Computed values

| compound | symmetry | system | experimental value | functional | volume [Å³/atom] |
|---|---|---|---|---|---|
| titanium hafnium carbide Ti₂HfC₃ | I4/mmm | - | - | r²SCAN | 11.0 |
| magnesium lead selenide MgPb₃Se₄ | Pm3̄m | - | - | PET-OMat-S (machine-learned potential) | 28.2 |
| β-silicon carbide | - | uniaxially strained by +2.4% along [110] | unstrained SiC (F-43m): volume 10.35 Å³/atom (diffraction) | rSCAN | 10.5 |
| antiperovskite Sc3InN | Pm-3m | - | volume 17.60 Å³/atom (diffraction) | r²SCAN | 17.7 |